With PBE0, we obtain for wurtzite-derived zinc antimony nitride a calculated bandgap of 2.2 eV. In the lab, Zn2SbN3 (alloy, P63mc) shows a band gap of 1.55 eV (film, 4.25 K, near-band-edge photoluminescence).
With HISS, we obtain for a 2D slab of GaAlSeS (parallel-stacked bilayer, Se on top of Se) (remark: doubtful) an ionization energy of 5.7 eV.
With PET-OMat-S (machine-learned potential), we obtain for Pt2Pd2SiGe [No. 129] ((2+2) SL) a B0 of 166 GPa.
With PET-MAD-S 1.6 (machine-learned potential), we obtain for MgCdGe2P4 [R3m] (1 + 1 superlattice) a formation energy per atom of -0.1 eV/atom.
With SCAN+rVV10, we obtain for AgCu2 [No. 63] (remark: doubtful: it includes the strain energy of another functional's geometry) a formation energy per atom of 0.1 eV/atom.
With r2SCAN-L, we obtain for CuNiAlB2 [No. 65] ((1+1) SL) (remark: doubtful: it includes the strain energy of another functional's geometry) a formation energy per atom of 0.0 eV/atom.
With rev-vdW-DF2, we obtain for a 2D slab of Sb2SSe2 (2L, parallel, top-layer Se over bottom-layer S) an EA of 5.1 eV.
Calculations on K2AlInSb2 [No. 8] ((1+1) SL) with hybrid DFT (HSE06) yield a me* of 0.19 m₀.
Calculations on Co4PtNi [No. 191] with DFT (PBEsol) yield a formation energy per atom of 0.0 eV/atom.
Calculations on PdPtNi6 [No. 164] ((2+2) SL) with PET-OMat-S (machine-learned potential) yield a volume of 12 Å^3/atom.
Calculations on Sc4CoZnAlGa [R3m] (1 + 1 superlattice) with DFT (PBEsol) yield a volume of 17 Å^3/atom.
Calculations on LaNiCu2 [No. 160] with PET-OMat-S (machine-learned potential) yield a formation energy per atom of -0.2 eV/atom.
Calculations on NbVCrAl [No. 40] with DFT (r2SCAN) yield a formation energy per atom of 0.0 eV/atom.
With DFT (PBEsol), we obtain for LaScZr2P4 [P2/m] (1 + 1 superlattice) a formation energy per atom of -1.5 eV/atom.
With DFT (PBEsol), we obtain for HfZr3Ti3In [No. 156] ((2+2) SL) a volume of 20 Å^3/atom.
Calculations on YRh [No. 194] with hybrid DFT (HSE06) yield a calculated bandgap of 0.0 eV.
Calculations on TaPt2Ni [No. 139] with r2SCAN+rVV10 yield an electronic DOS in a window of about ±0.4 eV centered on the Fermi energy of 0.459 states/eV per atom.
Calculations on Ba2AgAuIn [Pmmn] (2 + 2 superlattice) with PET-MAD-S 1.6 (machine-learned potential) yield a B0 of 34 GPa.
Calculations on La2AuZnGe2 [No. 187] with PET-MAD-S 1.6 (machine-learned potential) yield a B0 of 70 GPa.
With hybrid DFT (HSE06), we obtain for Fe3Pd4Ni [No. 139] (remark: doubtful: the cells may be in different spin or electronic states, so their differences needn't come from the stated change) an electronic DOS in a window of about ±0.4 eV centered on the Fermi energy of 0.338 states/eV per atom, a spin polarization ratio near the Fermi energy of -41.14 % and a maximum local spin moment of 3.651 Bohr magnetons.
Calculations on YGe2 [No. 141] with hybrid DFT (HSE06) yield a volume of 22 Å^3/atom.
With MACE-MPA-0 (machine-learned potential), we obtain for niobium diarsenide (NbAs2) [No. 12] a formation energy per atom of -0.5 eV/atom.
With hybrid DFT (HSE06), we obtain for Ca2Co2SnSi [P4mm] (1 + 1 superlattice) a calculated bandgap of 0.0 eV.
With SCAN+rVV10, we obtain for CaMgCu2 [No. 123] (remark: doubtful: it includes the strain energy of another functional's geometry) a formation energy per atom of -0.1 eV/atom.